First-principles data

Compound; Symmetry; System; lab value; Method; Remark; Result
NiSn; Pnma; (100) surface, 8.8 Å film; -; DFT-PBEsol; -; "⟨dNN⟩ 2.499 Å; z_max − z_min of the slab's atomic positions 8.350 Å; minimum interatomic distance 2.435 Å"
HgSnS₂; R3m; 2D sheet, number of layers: 3; -; rev-vdW-DF2; -; "⟨dNN⟩ 2.611 Å; vertical distance between the top and bottom atoms 20.42 Å; mean layer spacing 7.705 Å"
Li3In; I4/mmm; neutral In vacancy, 32-atom cell, Li-rich; -; PET-MAD-S 1.6 (machine-learned potential); -; formation energy E_f 0.3 eV
IrTiSi₂; -; thin (100)-oriented layer, ≈8-Å-thick layer with the outermost Ir substituted by Co, indices in the ordered crystal's lattice basis; -; DFT-PBE; -; workfunction 4.6 eV
MoIr; R-3m; neutral C interstitial, 32-atom cell; -; DFT-PBEsol; -; N(E) within ~0.4 eV of EF 0.824 states/eV per atom
PdHfSi (010); Pnma; t_film = 5.8 Å; -; DFT-PBE; -; workfunction 4.3 eV
Mn₂KAs₂; I4/mmm; -; -; DFT-r2SCAN; doubtful; N(E) within ~0.4 eV of EF 0.505 states/eV per atom
monoclinic WZnSr₂O₆ (010); -; t_film = 8.5 Å; -; DFT-PBE; -; calculated direct band gap 2.296 eV
CsNC; Amm2; (010) surface, 17.2 Å film; -; DFT-PBEsol; -; surface energy 0.1 J/m2
WMnSi₂ (010); Amm2; t_film = 4.5 Å; -; DFT-PBEsol; doubtful; N(E) within ~0.2 eV of EF 0.997 states/eV per atom
D019 AlZr₃ (0001); -; t_film = 5.0 Å; -; WC; -; N(E) within ~0.2 eV of EF 1.970 states/eV per atom
rutile TiO2; P42/mnm; -; a = 4.59, c = 2.96 Å (powder, X-ray diffraction), density = 4.3 g/cm³ (rutile, specific gravity); DFT-r2SCAN; -; "lattice parameter a 4.602 Å; cell length c 2.961 Å; mass density 4.230 g/cm^3; ⟨dNN⟩ 1.952 Å; minimum interatomic distance 1.952 Å"
Ga₂SeS (100); Pmn2₁; t_film = 7.5 Å; -; HSE06@PBE; -; CBM depth below vacuum 4.2 eV
CoFe₇; Im-3m; Ni-for-Co substitution, 1 in every 4 substituted; -; MACE-MPA-0 (machine-learned potential); -; substitution energy E_sub 0.2 eV
lime (CaO); -; (110) facet, t_film = 5.1 Å; -; DFT-PBE; -; E_vac − E_VBM 3.3 eV
Y2Sc2InN5; I4/mmm; (110) surface, 7.1 Å film; -; DFT-PBE; -; "⟨dNN⟩ 2.258 Å; z_max − z_min of the slab's atomic positions 4.820 Å; minimum interatomic distance 2.154 Å"
GeSiO₄; Cmmm; neutral antisite Ge on the Si sublattice, 48 atoms per supercell; -; DFT-PBEsol; -; "average nearest-neighbor outward relaxation at the defect site 0.073 Å; maximum change in position of a host atom 0.080 Å"
zinc blende CdTe; -; -; volume = 34.01 Å³/atom (diffraction); DFT-PBEsol; -; average volume per atom 34 Å3/atom
RuSe₂; Pnnm; -; RuSe2 (Pa-3): formation enthalpy = -170.55 kJ/mol, or -0.5892 eV/atom; DFT-PBEsol; doubtful: it includes the strain energy of another functional's geometry; ΔHf -0.4 eV per atom
ZnMgSi₂O₆; R3; Ga-for-Si substitution (site 2 of 2), with 25% gallium; -; DFT-PBE; -; "lattice parameter a 4.877 Å; cell length c 13.89 Å; mean dopant–neighbour distance over the 6 closest atoms 1.971 Å; relative change in volume per atom 3.660 %"
Sb2S3; R-3m; sheet, 2 layers; -; PBE+D3; -; CBM depth below vacuum 5.1 eV
Ni₂BaAs₂ (001); C2/m; t_film = 11.7 Å; -; PET-OMat-S (machine-learned potential); -; surface energy 0.5 J/m2
YCl₃; C2/m; -; -; PBE+D3(BJ); -; direction-averaged hole mass mh (harmonic mean) 1.429 m₀
NbVC₂; P-6m2; -; -; PET-OMat-S (machine-learned potential); -; minimum optical phonon frequency ω_min at the Γ point (imaginary modes negative) 197.0 cm-1